Computed values

Li2BiSbS2Cl4 (Amm2)
functional: HSE06+D3
onset of strong absorption (10 per μm): 3.941 eV
reflectance at 589 nm: 16.61 %
refractive index at 589 nm: 2.376
extinction coefficient at 589 nm: 0.000
refractive index at 193 nm: 2.028
extinction coefficient at 193 nm: 1.987

SrPbSbBr (R3m)
functional: SCAN
onset of strong absorption (10 per μm): 1.772 eV
reflectance at 589 nm: 33.74 %
refractive index at 589 nm: 3.601
extinction coefficient at 589 nm: 0.755
refractive index at 193 nm: 0.887
extinction coefficient at 193 nm: 1.244

tetragonal strontium tin oxide (I4/mcm)
functional: DFT-PBEsol
onset of strong absorption (10 per μm): 3.441 eV
reflectance at 589 nm: 14.62 %
refractive index at 589 nm: 2.238
extinction coefficient at 589 nm: 0.001
refractive index at 193 nm: 2.487
extinction coefficient at 193 nm: 0.709

Sb2TeO6 (Ccce)
functional: TASK
onset of strong absorption (10 per μm): 2.924 eV
reflectance at 589 nm: 17.66 %
refractive index at 589 nm: 2.450
extinction coefficient at 589 nm: 0.000
refractive index at 193 nm: 2.650
extinction coefficient at 193 nm: 1.468

Ca2TiGeO6 (I4/m)
functional: evGW@r2SCAN
onset of strong absorption (10 per μm): 6.642 eV
reflectance at 589 nm: 10.57 %
refractive index at 589 nm: 1.964
extinction coefficient at 589 nm: 0.000
refractive index at 193 nm: 2.689
extinction coefficient at 193 nm: 0.046

HgZn5Se6 (P1)
functional: r2SCANh
onset of strong absorption (10 per μm): 2.912 eV
reflectance at 589 nm: 27.68 %
refractive index at 589 nm: 3.212
extinction coefficient at 589 nm: 0.160
refractive index at 193 nm: 2.126
extinction coefficient at 193 nm: 2.220

ZnPb5S3Te3 (P3m1), in the unit cell of Pb5CdS3Te3
functional: hybrid DFT (HSE06)
onset of strong absorption (10 per μm): 1.803 eV
reflectance at 589 nm: 48.37 %
refractive index at 589 nm: 5.341
extinction coefficient at 589 nm: 1.084
refractive index at 193 nm: 1.192
extinction coefficient at 193 nm: 1.811

Ba2SrIn3Si3H3 (R3)
functional: DFT-PBEsol
onset of strong absorption (10 per μm): 1.122 eV
reflectance at 589 nm: 50.70 %
refractive index at 589 nm: 4.874
extinction coefficient at 589 nm: 2.246
refractive index at 193 nm: 0.832
extinction coefficient at 193 nm: 1.752

Te2O2SeS (Pm), biaxial ε_∥ = +2%, (001) plane
functional: TASK
onset of strong absorption (10 per μm): 3.136 eV
reflectance at 589 nm: 24.79 %
refractive index at 589 nm: 2.983
extinction coefficient at 589 nm: 0.005
refractive index at 193 nm: 1.343
extinction coefficient at 193 nm: 1.857

InCd2NaS4 (Fmm2)
functional: DFT-PBEsol
onset of strong absorption (10 per μm): 2.728 eV
reflectance at 589 nm: 19.81 %
refractive index at 589 nm: 2.574
extinction coefficient at 589 nm: 0.259
refractive index at 193 nm: 2.107
extinction coefficient at 193 nm: 1.521

SNF (P-421c)
functional: r2SCAN+D3(BJ)
onset of strong absorption (10 per μm): 4.588 eV
reflectance at 589 nm: 10.53 %
refractive index at 589 nm: 1.961
extinction coefficient at 589 nm: 0.000
refractive index at 193 nm: 2.258
extinction coefficient at 193 nm: 0.810

yavapaiite-type SrGeP2O8 (C2/m), biaxial ε_∥ = -2.4%, (001) plane
functional: hybrid DFT (HSE06)
onset of strong absorption (10 per μm): 8.003 eV
reflectance at 589 nm: 5.940 %
refractive index at 589 nm: 1.645
extinction coefficient at 589 nm: 0.000
refractive index at 193 nm: 1.791
extinction coefficient at 193 nm: 0.000

double perovskite RuLa2LiO6, biaxial ε_∥ = -1.2%, (001) plane
functional: DFT-PBEsol
onset of strong absorption (10 per μm): 1.887 eV
reflectance at 589 nm: 32.68 %
refractive index at 589 nm: 3.263
extinction coefficient at 589 nm: 1.103
refractive index at 193 nm: 2.306
extinction coefficient at 193 nm: 1.356

ordered Mg2Sn0.25Si0.75O4 (Pm)
functional: mTASK
onset of strong absorption (10 per μm): 5.864 eV
reflectance at 589 nm: 4.789 %
refractive index at 589 nm: 1.560
extinction coefficient at 589 nm: 0.000
refractive index at 193 nm: 1.679
extinction coefficient at 193 nm: 0.311

GaPtHfLi (F-43m)
functional: TASK
onset of strong absorption (10 per μm): 2.576 eV
reflectance at 589 nm: 39.64 %
refractive index at 589 nm: 4.399
extinction coefficient at 589 nm: 0.000
refractive index at 193 nm: 2.559
extinction coefficient at 193 nm: 2.514

rocksaline MoMgN2
functional: DFT-PBEsol
onset of strong absorption (10 per μm): 2.135 eV
reflectance at 589 nm: 39.78 %
refractive index at 589 nm: 4.375
extinction coefficient at 589 nm: 0.409
refractive index at 193 nm: 2.486
extinction coefficient at 193 nm: 2.063

NiN4H6O4 (C2/m), at 4 gigapascals
functional: DFT (r2SCAN)
onset of strong absorption (10 per μm): 2.646 eV
reflectance at 589 nm: 15.50 %
refractive index at 589 nm: 2.291
extinction coefficient at 589 nm: 0.118
refractive index at 193 nm: 0.789
extinction coefficient at 193 nm: 1.236

MgCdPb2O4 (Pmm2), on the lattice of MgCdSn2O4
functional: sX-LDA
onset of strong absorption (10 per μm): 1.825 eV
reflectance at 589 nm: 26.90 %
refractive index at 589 nm: 2.923
extinction coefficient at 589 nm: 0.778
refractive index at 193 nm: 1.544
extinction coefficient at 193 nm: 1.127

ordered Cd0.25Mg0.75O (Pmm2)
functional: hybrid DFT (HSE06)
onset of strong absorption (10 per μm): 4.454 eV
reflectance at 589 nm: 7.170 %
refractive index at 589 nm: 1.731
extinction coefficient at 589 nm: 0.000
refractive index at 193 nm: 1.763
extinction coefficient at 193 nm: 0.294

AgBC4N4 (silver tetracyanoborate) (P-43m), biaxial ε_∥ = -0.8%, (001) plane
functional: DFT (r2SCAN)
onset of strong absorption (10 per μm): 4.570 eV
reflectance at 589 nm: 6.597 %
refractive index at 589 nm: 1.691
extinction coefficient at 589 nm: 0.000
refractive index at 193 nm: 1.593
extinction coefficient at 193 nm: 0.006

Bi2S3 (P21/m)
functional: optPBE-vdW
onset of strong absorption (10 per μm): 1.976 eV
reflectance at 589 nm: 42.04 %
refractive index at 589 nm: 4.604
extinction coefficient at 589 nm: 0.609
refractive index at 193 nm: 0.982
extinction coefficient at 193 nm: 1.538

ordered Al0.875In0.125N (P-3m1)
functional: DFT (r2SCAN)
onset of strong absorption (10 per μm): 5.685 eV
reflectance at 589 nm: 15.80 %
refractive index at 589 nm: 2.320
extinction coefficient at 589 nm: 0.000
refractive index at 193 nm: 3.210
extinction coefficient at 193 nm: 0.415

ordered Sc0.25Ga0.5In0.25N (Pmm2)
functional: MVS
onset of strong absorption (10 per μm): 3.545 eV
reflectance at 589 nm: 19.27 %
refractive index at 589 nm: 2.564
extinction coefficient at 589 nm: 0.035
refractive index at 193 nm: 2.233
extinction coefficient at 193 nm: 1.888

Ba2CdSe2F2 (P-4m2)
functional: Hartree-Fock
onset of strong absorption (10 per μm): 9.716 eV
reflectance at 589 nm: 6.855 %
refractive index at 589 nm: 1.709
extinction coefficient at 589 nm: 0.000
refractive index at 193 nm: 1.847
extinction coefficient at 193 nm: 0.000

Cs2AlGaC4O12 (P-1), +2% uniaxial strain along [100], other dimensions held
functional: DFT-PBEsol
onset of strong absorption (10 per μm): 5.140 eV
reflectance at 589 nm: 7.568 %
refractive index at 589 nm: 1.759
extinction coefficient at 589 nm: 0.000
refractive index at 193 nm: 2.113
extinction coefficient at 193 nm: 0.529

In2ScYN4 (I-4m2)
functional: DFT (r2SCAN)
onset of strong absorption (10 per μm): 2.907 eV
reflectance at 589 nm: 27.39 %
refractive index at 589 nm: 3.190
extinction coefficient at 589 nm: 0.133
refractive index at 193 nm: 2.095
extinction coefficient at 193 nm: 2.019

BiInO3 (Pna21), +2.25% biaxial strain in the (100) plane, other dimensions held
functional: hybrid DFT (HSE06)
onset of strong absorption (10 per μm): 4.304 eV
reflectance at 589 nm: 15.56 %
refractive index at 589 nm: 2.303
extinction coefficient at 589 nm: 0.000
refractive index at 193 nm: 2.220
extinction coefficient at 193 nm: 1.380

CaAgSb (Pnma), +1.5% biaxial strain in the (001) plane, other dimensions held
functional: hybrid DFT (HSE06)
onset of strong absorption (10 per μm): 1.834 eV
reflectance at 589 nm: 40.56 %
refractive index at 589 nm: 4.347
extinction coefficient at 589 nm: 0.815
refractive index at 193 nm: 1.137
extinction coefficient at 193 nm: 1.748

P4Se2S3 (C2/c), in the unit cell of As4Se2S3
functional: HSEsol
onset of strong absorption (10 per μm): 2.057 eV
reflectance at 589 nm: 31.59 %
refractive index at 589 nm: 3.434
refractive index at 193 nm: 2.241
extinction coefficient at 193 nm: 1.505

anorpiment (arsenious sulfide)
functional: DFT (r2SCAN)
onset of strong absorption (10 per μm): 2.778 eV
reflectance at 589 nm: 25.03 %
refractive index at 589 nm: 3.002
extinction coefficient at 589 nm: 0.001
refractive index at 193 nm: 1.923
extinction coefficient at 193 nm: 1.893
measured: As2S3 (amorphous): refractive index 2.38 (at 12000 nm)

indium(II) telluride-I, uniaxially strained by +2.4% along [001]
functional: HISS
onset of strong absorption (10 per μm): 1.963 eV
reflectance at 589 nm: 38.08 %
refractive index at 589 nm: 4.149
extinction coefficient at 589 nm: 0.541
refractive index at 193 nm: 1.165
extinction coefficient at 193 nm: 2.207

γ-trigermanium tetranitride (Fd-3m), biaxial ε_∥ = -0.8%, (110) plane
functional: mBJ
onset of strong absorption (10 per μm): 5.292 eV
reflectance at 589 nm: 15.78 %
refractive index at 589 nm: 2.318
extinction coefficient at 589 nm: 0.000
refractive index at 193 nm: 2.962
extinction coefficient at 193 nm: 0.553
measured: unstrained Ge3N4 (Fd-3m): refractive index 2.4 (Brillouin scattering combined with laser ultrasonics)